| Compound | Space group | System | Method | Remark | Result | experimental value |
|---|---|---|---|---|---|---|
| Pd3InSn2 intermetallic | P-6m2 | - | r2SCAN | doubtful | total energy with respect to the P6/mmm configuration with 60% unlike-atom pairs 57.56 meV atom⁻¹ | - |
| Ti3B2O | C2/m | - | r2SCAN | - | V/N 10.8 Å³ per atom | - |
| PtPdSi2 (platinum palladium silicide) | R3m | - | TM | - | formation enthalpy -0.39 eV per atom | - |
| Y3FeIn5 intermetallic | P-62m | - | LDA | not the ground state | V/N 22.0 Å³ per atom | - |
| MgAuB4 (magnesium gold boride) | P6/mmm | - | r2SCAN | - | V/N 9.9 Å³ per atom | - |
| MnTe (manganese telluride) | P4/nmm | on the lattice of CoTe | r2SCAN+rVV10 | - | D(E) averaged from about 0.2 eV below to about 0.2 eV above E_F 1.079 states/eV per atom; average Fermi velocity 2.988 10⁵ m/s; DOS spin polarization near E_F -42.03 %; maximum local spin moment 3.108 μ_B | unstrained MnTe (NiAs type, P63/mmc): ordered moment = 5 μB (for Mn) |
| Mn7Ru intermetallic | Im-3m | - | PBEsol | - | D(E) averaged from about 0.2 eV below to about 0.2 eV above E_F 1.569 states/eV per atom; DOS spin polarization near E_F 77.70 %; G_H 61.80 GPa; modulus of elasticity (Hill average) 166.7 GPa; elastic stiffness constant C11 205.9 GPa; elastic stiffness constant C12 172.8 GPa | - |
| InGa3Al4As8 (indium gallium aluminum arsenide) | C2 | at 4.5 GPa | HSE06 | - | calculated minimum direct energy gap 1.808 eV; harmonic average of the effective mass of holes over crystal directions 0.221 m0 | - |
| karelianite (V2O3) | - | +2% uniaxial strain along [11-20] | PBEsol | - | D(E) averaged from about 0.2 eV below to about 0.2 eV above E_F 0.329 states/eV per atom; DOS spin polarization near E_F 38.32 %; maximum local spin moment 1.017 μ_B | unstrained V2O3 (R-3c): ordered moment = 1.2 μB (for V) |
| VTe5 (vanadium telluride) | Cmcm | - | rVV10 | without LO-TO splitting | ω_max(Γ) 235 cm^-1 | - |
| Na2InFeO4 (sodium indium iron oxide) | P2/m | - | MACE-MPA-0 (machine-learned potential) | - | bulk elastic modulus 99 GPa | - |
| wolframite InNbO4 | - | +0.5% uniaxial strain along [010] | PET-OMat-S (machine-learned potential) | - | V/N 12.7 Å³ per atom | unstrained InNbO4 (P2/c): volume = 11.96 Å³/atom (diffraction) |
| PtInPb intermetallic | P4/nmm | - | HSE06 | - | V/N 23.7 Å³ per atom | - |
| Ga4Al2As3P3 | P3m1 | - | PBEsol | - | elastic stiffness constant C13 37.92 GPa; elastic stiffness constant C33 156.5 GPa; elastic stiffness constant C44 40.48 GPa; Poisson's ratio ν_H in the Hill approximation 0.253; Vickers hardness predicted by an empirical model 6.944 GPa; polycrystalline longitudinal sound velocity 5.755 km/s | - |
| Sr4Li3AgTe4F4 | I-42m | -3% uniaxial strain along [110] | HSE06 | - | calculated electronic band gap 3.15 eV | - |
| CoNiAs (cobalt nickel arsenide) | P4/nmm | - | LDA | doubtful: it includes the strain energy of another functional's geometry | ΔE relative to P-62m -71.62 meV atom⁻¹ | - |
| H4MnSb3NS6 | R3 | - | r2SCAN | - | magnetic moment per atom 0.33 Bohr magnetons per atom | - |
| Sr2BO3Br | P321 | - | DD-r2SCANH | - | calculated electronic band gap 5.62 eV | - |
| GaB2 | P6/mmm | - | PBEsol+SOC | - | D(E) averaged from about 0.2 eV below to about 0.2 eV above E_F 0.156 states/eV per atom | - |
| KAgCrO4 (potassium silver chromium oxide) | I-4 | - | HSE06 | - | formation enthalpy -1.37 eV per atom | - |
| CaAu5Pb2 intermetallic | Immm | - | PBEsol | - | D(E) averaged from about 0.2 eV below to about 0.2 eV above E_F 0.325 states/eV per atom; G_H 14.84 GPa; modulus of elasticity (Hill average) 41.69 GPa; Poisson's ratio ν_H in the Hill approximation 0.404; polycrystalline longitudinal sound velocity 2.643 km/s; v_t (polycrystal) 1.059 km/s | - |
| Ba2PtNiS6 (barium platinum nickel sulfide) | Fm-3m | at 2 GPa | LAK | - | D(E) averaged from about 0.2 eV below to about 0.2 eV above E_F 1.023 states/eV per atom | - |
| KLaTa2O6 (potassium lanthanum tantalum oxide) | Fm-3m | - | r2SCAN | - | formation enthalpy -3.05 eV per atom | - |
| LaBi2 intermetallic | Cmmm | - | SevenNet-l3i5 (machine-learned potential) | - | Debye temperature derived from elastic moduli 131.2 K | - |